1. calcium lanthanum zinc silicide Ca<sub>2</sub>LaZn<sub>4</sub>Si<sub>4</sub> (space group Immm, orthorhombic): r2SCAN meta-GGA (remark: metallic, and in good metals electrons carry most of the heat) bulk over shear modulus 1.45, longitudinal sound speed 5.62 km/s, transverse sound speed 3.37 km/s, mean sound speed 3.73 km/s, Debye temperature 409 K, minimum lattice thermal conductivity 0.94 W/(m K)
2. RhIrAl2 (space group P4/mmm): r2SCAN meta-GGA states at the Fermi level 0.30 per eV per atom
3. Zr<sub>3</sub>Sn<sub>2</sub> intermetallic (space group P4/mbm, tetragonal): r2SCAN meta-GGA colour CIELAB (L*) 74, colour CIELAB (a*) 3, colour CIELAB (b*) 2, colour CIELAB (C*) 4
4. cesium potassium chloride Cs<sub>3</sub>KCl<sub>4</sub> (space group Cmmm, orthorhombic): r²SCAN+rVV10 nearest neighbours (K–Cl) 3.23 Å, nearest neighbours (Cs–Cl) 3.39 Å
5. LaTi<sub>2</sub>Ir<sub>2</sub> intermetallic (space group I4/mmm, tetragonal): r2SCAN meta-GGA states at Fermi level with spin-orbit coupling 1.13 per eV per atom, cohesive energy with spin-orbit coupling 6.06 eV/atom
6. gadolinium yttrium oxide GdY<sub>7</sub>O<sub>12</sub> (space group I2<sub>1</sub>2<sub>1</sub>2<sub>1</sub>, orthorhombic): r2SCAN meta-GGA elastic constant (C44) 72.9 GPa, elastic constant (C55) 73.5 GPa, elastic constant (C66) 73.5 GPa
7. lithium bismuth niobium oxide LiBi<sub>4</sub>Nb<sub>3</sub>O<sub>14</sub> (space group C2/c, monoclinic): HSE06 hybrid DFT calculated least direct gap 4.06 eV, calculated band gap with spin-orbit coupling 3.77 eV, calculated least direct gap with spin-orbit coupling 3.83 eV [experiment: band gap = 3.0 eV (UV-visible spectra)]
8. radium chromium selenide RaCr<sub>5</sub>Se<sub>8</sub> (space group C2/m, monoclinic): r2SCAN meta-GGA states at the Fermi level 0.33 per eV per atom